First-principles data

BaBeCl4 (space group I41/a) by r2SCAN → atomic volume 25.6 Å³ per atom
Pd3C2O2 (space group P-31m) by r²SCAN+rVV10, from the optical spectrum → Drude plasma frequency 3.78 eV
ThNi2Si2 (space group I4/mmm) by PBEsol → smallest principal value of the phonon-limited resistivity tensor at 300 K 11.67 μΩ·cm, electrical resistivity anisotropy ratio (max/min) 1.94, electron-phonon resistivity at 77 K in the Ziman approximation 2.72 μΩ·cm, temperature coefficient of resistivity (TCR) due to electron-phonon scattering at 300 K 0.369 % per K, Drude relaxation time at 300 K 13.0 fs, PBEsol plasma energy 4.67 eV
LaFe2P2 (space group I4/mmm) by r2SCAN → r.m.s. velocity on the Fermi surface 2.46 10⁵ m/s, majority-minus-minority spin difference in the squared Drude plasma frequency Δ(ω_p²) 0.0 eV²
KLi3Nb4O12 (space group R3) by r²SCAN+rVV10 → formation energy -2.80 eV per atom
AgCuGa2Se4 (space group I-4) by r2SCAN → maximum eigenvalue of the hole effective-mass tensor 0.92 m_e, VB1–VB2 splitting at the VBM 0.16 eV, smallest vertical gap to the next band up among states near the conduction band edge 1.81 eV, minimum VB1–VB2 splitting over states near the VBM 0.08 eV, heavier-carrier mean m* 0.70 m_e
Li2RhP2 (space group Cmc21) by r2SCAN → calculated density 4.03 g/cc, cohesive energy per atom 3.91 eV per atom, total DOS at the Fermi energy 0.253 per eV per atom
Y3Ni2 (space group R-3) by r2SCAN → atomic volume 22.5 Å³ per atom [experiment: Y3Ni2 (P41212): volume 23.09 Å³/atom (diffraction)]
Sr2PtZnGe2 (space group P-6m2) by PBEsol → formation energy -0.67 eV per atom
LiCuSn (space group P63/mmc) by r2SCAN → 300 K resistivity of 8-nm-wide square nanowires calculated with the r²SCAN functional 21.4 μΩ·cm
LiZr3P4 (space group Pm-3m) by r2SCAN → formation energy -1.27 eV per atom
Mg5BeP4 (space group P-3m1) by r2SCAN → magnetic moment per atom 0.00 μB per atom
Au3AsSe3 (space group R3c) by r²SCAN+rVV10 → formation energy -0.04 eV per atom
LiVAs (space group Pnma) by r2SCAN → magnetic moment per atom 0.00 μB per atom
Tl2I3Br (space group I4mm), gap: HSE06, wavelength: 1550, thickness: 500 by r²SCAN+rVV10 with independent particles and HSE06's gap, at long wavelengths → long-wavelength refractive index (IPA) 2.54, long-wavelength birefringence in the independent-particle approximation 1.033
NaMo3Te9 (space group Cm) by r²SCAN+rVV10 → maximum plasma energy ħω_p 2.78 eV, plasma frequency anisotropy ωp,max/ωp,mid 2.1
RePS (space group P21/c) by r2SCAN → atomic volume 15.3 Å³ per atom
Tl2S (space group P63/mmc) by HSE06+D3 → magnetic moment per atom 0.00 μB per atom
TlCuSe (space group P4/nmm) by r2SCAN → atomic volume 23.2 Å³ per atom
anti-Ruddlesden-Popper Ca4Sb2O (space group I4/mmm) by r²SCAN+rVV10 → wavenumber of the lowest optical phonon at the Γ point 84 cm-1, highest phonon frequency at Γ with the non-analytical term correction 399 cm-1, mean infrared-active phonon frequency 107 cm-1
Cu2P (space group Fm-3m) by PBEsol, Reuss's bound at 300 K → PBEsol Reuss bulk modulus KR at 300 K 130.9 GPa
CsCdF3 (space group P6_3/mmc) by r2SCAN → formation energy -2.63 eV per atom
SiBr2Cl4 (space group C2), gap: HSE06, wavelength: 366, thickness: 500 by r²SCAN+rVV10 with independent particles and HSE06's gap, where absorption reaches 1 per μm → photon energy at α = 1 × 10⁴ cm⁻¹ 2.02 eV
CaPbI4 (space group Pmma) by r2SCAN → conduction-band effective mass 0.30 m_e